Computed values

crystal; symmetry; functional; remark; result; experiment
Cu2 Mg1 Mn3 O8; P4332; HSE06; -; "electronic dielectric constant 11.0; index of refraction (n) 3.32; birefringence Δn 0.000; electronic zero-frequency reflectivity R(0) 0.288; electronic polarisability 26.2 Å³ per formula unit"; -
Cu2 O1; I41/amd; HSE06; -; "electronic dielectric constant 9.02; index of refraction (n) 3.00; birefringence Δn 0.291; electronic zero-frequency reflectivity R(0) 0.250; electronic polarisability 6.04 Å³ per formula unit"; Cu2 O1 (Pn-3m): electronic permittivity 6.46, refractive index 2.787 (at 589 nm)
Cu2ZnSiSe3S; Cm; r2SCAN; -; "electronic dielectric constant 7.90; lattice contribution to the permittivity ε_latt 2.37; index of refraction (n) 2.81; birefringence Δn 0.117; electronic zero-frequency reflectivity R(0) 0.226; electronic polarisability 27.0 Å³ per formula unit"; -
Ba1 Bi2 Ca1 Zn1; Cmc21; r2SCAN and r2SCAN+rVV10; -; "electronic dielectric constant 14.0; lattice contribution to the permittivity ε_latt 7.43; index of refraction (n) 3.74; birefringence Δn 0.116; electronic zero-frequency reflectivity R(0) 0.334; electronic polarisability 31.7 Å³ per formula unit"; -
quaternary Heusler TiFeCoAl; -; HSE06; -; "electronic dielectric constant 22.8; index of refraction (n) 4.77; birefringence Δn 0.000; electronic zero-frequency reflectivity R(0) 0.427; electronic polarisability 10.0 Å³ per formula unit"; -
Co3 Mn1 Te4; P-43m; r2SCAN+U and PBEsol+U; -; "electronic dielectric constant 11.1; lattice contribution to the permittivity ε_latt 1.58; index of refraction (n) 3.34; birefringence Δn 0.000; electronic zero-frequency reflectivity R(0) 0.291; electronic polarisability 41.8 Å³ per formula unit"; -
Ca1 Ge2 N4 Sr1; I-4; HSE06; -; "electronic dielectric constant 4.99; index of refraction (n) 2.23; birefringence Δn 0.083; electronic zero-frequency reflectivity R(0) 0.146; electronic polarisability 15.0 Å³ per formula unit"; -
Ba6 Bi2 O18 Te3; Immm; r2SCAN; has imaginary modes; "electronic dielectric constant 4.41; index of refraction (n) 2.10; birefringence Δn 0.025; electronic zero-frequency reflectivity R(0) 0.126; electronic polarisability 58.6 Å³ per formula unit; ω_LO,max 718 cm-1"; -
BaReH9; P63/mmc; r2SCAN; -; "electronic dielectric constant 3.57; lattice contribution to the permittivity ε_latt 6.93; index of refraction (n) 1.89; birefringence Δn 0.065; electronic zero-frequency reflectivity R(0) 0.095; electronic polarisability 12.5 Å³ per formula unit"; -
C12H24CaCl2N6O7; C2; HSE06; -; "electronic dielectric constant 2.49; index of refraction (n) 1.58; birefringence Δn 0.110; electronic zero-frequency reflectivity R(0) 0.050; electronic polarisability 39.1 Å³ per formula unit"; -
As1 Na3 S3; P213; HSE06; -; "electronic dielectric constant 4.05; index of refraction (n) 2.01; birefringence Δn 0.000; electronic zero-frequency reflectivity R(0) 0.113; electronic polarisability 18.7 Å³ per formula unit"; -
C6 F5 O1 Tl1; P-1; r2SCAN and r2SCAN+rVV10; -; "electronic dielectric constant 2.91; lattice contribution to the permittivity ε_latt 2.16; index of refraction (n) 1.71; birefringence Δn 0.297; electronic zero-frequency reflectivity R(0) 0.068; electronic polarisability 15.4 Å³ per formula unit"; -